Calculated properties

scheelite-type BaMoO4
functional: LAK, under hydrostatic pressure
incompressibility: 67 GPa
observed: bulk modulus 56 GPa (scheelite, high-pressure synchrotron powder X-ray diffraction)